Calculations on Ge3Sn2C3 (space group P3m1) with DFT (PBE) yield a D(E) averaged from about 0.2 eV below to about 0.2 eV above EF of 0.313 states/eV per atom. With LAK, we obtain for a 2D slab of SrBi2O4 an E_vac − E_CBM of 1.79 eV. With DFT (PBE), we obtain for Hf2ZrCrC4 (space group C2/m, monoclinic) a calculated band gap of 0.00 eV. Calculations on AsI3 (space group P-31m) with rev-vdW-DF2 yield a volume per atom of 38.1 Å³ per atom. In the lab, AsI3 (R-3) shows a volume of 40.19 Å³/atom (diffraction). Calculations on Cd2ZnSe3 (space group P3m1) with DFT (PBE) yield an isotropic shear modulus μ (Hill approximation) of 17.29 GPa, an E_VRH of 46.28 GPa, an elastic constant C11 of 73.17 GPa, an elastic constant C12 of 34.73 GPa and an elastic constant C13 of 32.34 GPa. With GFN1-xTB (tight binding), we obtain for HfSi5C6 (space group P3m1, trigonal) an elastic constant C13 of 80.65 GPa, an elastic constant C33 of 358.8 GPa and an elastic constant C44 of 4.13 GPa. With PET-OMAD-S+D3(BJ) (machine-learned potential), we obtain for stannous oxide (space group Pmn21, orthorhombic) (+2% [001] uniaxial strain) (remark: doubtful: it relaxed to a cell whose proportions differ from the given one's by over 8%) a strain-induced change in total energy of 0.658 meV/atom and a longitudinal stress in uniaxial tension (+) or compression (−) of 0.588 GPa. With PBEsol+U, we obtain for Pb2HfTiO6 (space group P4mm, tetragonal) a hole conductivity effective mass (directional harmonic mean) of 0.508 m₀. With DFT (PBE), we obtain for Ti4GeCSn2 (space group Pm, monoclinic) a volume per atom of 19.3 Å³ per atom. Calculations on SnSi5C2Ge4 (space group Cm) with DFT (PBEsol) yield a D(E) averaged from about 0.4 eV below to about 0.4 eV above EF of 0.074 states/eV per atom. Calculations on PtAgPb (space group Imma, orthorhombic) (+0.75% [010]/[100] shear strain) with DFT-LDA yield a D(E) averaged from about 0.2 eV below to about 0.2 eV above EF of 0.645 states/eV per atom, a strain-induced change in total energy of 0.060 meV/atom and a σ_shear of 0.142 GPa. Calculations on TaNb5N6 (space group Pmm2, orthorhombic) with DFT (PBE) yield an a-axis lattice constant of 2.953 Å, a b-axis length of 8.643 Å, a lattice constant c of 5.116 Å, a density of 9.276 g cm⁻³, an average nearest-neighbor distance of 2.228 Å and a minimum distance from Ta to its nearest neighbors of 2.223 Å. With PBE+U, we obtain for CsVSe2O6 (space group Cc) a net spin moment of 0.20 Bohr magnetons per atom. Calculations on CuPt-ordered GaAlAs2 (at a pressure of 1 GPa) with DFT (PBE) yield a calculated band gap of 0.76 eV. Calculations on KInP2S7 (space group C2, monoclinic) ((010)-plane biaxial strain: +3%) with r2SCAN meta-GGA yield a CBM effective mass of 1.30 m₀. With GW (G₀W₀@PBE), we obtain for antifluorite Li2Te (space group Fm-3m) a calculated minimum vertical band gap of 4.518 eV.